Calculated properties

Task: estimate the HSE result for O substituting for N (next to 1 B) in La2YNi2B2N3 (space group I4/mmm) (1 in 15).
Answer: average DOS within approximately ±0.4 eV of the Fermi level 0.289 states/eV per atom

Q: What does PET-OMat-S (machine-learned potential) give for In_Ga (site 2 of 6) in Ga3P2As (space group P3m1) (on 1 of 24 sublattice sites)?
A: The substitution energy is 0.43 eV.

Q: What does r²SCAN give for SrLa5In6 (space group Immm)?
A: The cell volume per atom is 31.3 Å3/atom.

Task: estimate the GGA-PBEsol result for In6Al7 (space group R-3m).
Answer: min. optical phonon freq. at Γ (imag. as negative) 27.93 cm^-1

Q: What does r²SCAN give for Mg2Zn5FeSe4Te4 (space group P3m1) (pair in the middle configuration)?
A: The total spin magnetic moment of the cell is 8 Bohr magnetons and the maximum local spin moment is 3.465 Bohr magnetons.

Q: What does HSE give for the (001) surface of Sr3SiO (space group Pnma) (3.5 Å film)?
A: The calculated bandgap energy is 0.44 eV.
Experimentally, Sr3SiO (Pnma) has an optical gap of 0.84 eV (from a Tauc plot for a direct gap, at room temperature, by diffuse reflectance, on a pressed powder).

Task: estimate the r²SCAN result for neutral V_Al (next to 8 Al and 4 Mo) in TiNbMo2Al12 (space group I4/mmm) (32 atoms/cell).
Answer: average nearest-neighbor outward relaxation at the defect site -0.032 Å and maximum host-atom displacement 0.088 Å

Q: What does GGA-PBEsol give for Zn_In (site 1 of 3) in RhIn6 (space group P4/mmm) (Zn doping level: 4.17%)?
A: The average DOS within approximately ±0.4 eV of the Fermi level is 0.434 states/eV per atom.

Task: estimate the PBEsol+DMFT result for Al_Ga in PdNiGa (space group P4/nmm) (on 1 of 8 sublattice sites).
Answer: maximum dynamically screened moment of a d shell in the paramagnetic state 0.116 Bohr magnetons and largest unscreened (instantaneous) d-shell local moment 0.984 Bohr magnetons

Task: estimate the vdW-DF3-opt2 result for Ge2SnF8 (space group C2/m).
Answer: average electron effective mass 1.25 m_0

Q: What does r²SCAN+rVV10 give for Au incorporated on the Te sublattice in InSiTe$_3$ (space group P$\bar{3}$1m) (1 in 18)?
A: The calculated maximum bandgap in the neighbourhood of the Fermi energy is 0.289 eV and the calculated E_gap (HOMO-LUMO) is 0.000 eV.

Task: estimate the r²SCAN+SOC result for a Zr6AlO(11-20) slab (space group R-3) (8.4 Å slab).
Answer: work function Φ 3.59 eV

Task: estimate the GGA-PBEsol result for ordered MgZnSn0.5Si0.5O4 (space group C2/m).
Answer: formation enthalpy -2.15 eV per atom

Q: What does r²SCAN+SOC give for Sn_Ge in La5Rh2Ge (space group Fmmm) (on 1 of 4 sublattice sites)?
A: The average DOS within approximately ±0.4 eV of the Fermi level is 0.866 states/eV per atom.

Task: estimate the r²SCAN+rVV10 result for Fe_Zn in monoclinic ZnWO4 (on 1 of 4 sublattice sites) (remark: doubtful).
Answer: calculated maximum bandgap in the neighbourhood of the Fermi energy 1.501 eV

Task: estimate the GGA-PBEsol result for the (110) surface of ZrRuCoGa (space group F-43m) (8.6 Å film).
Answer: surface energy 2.16 J m⁻²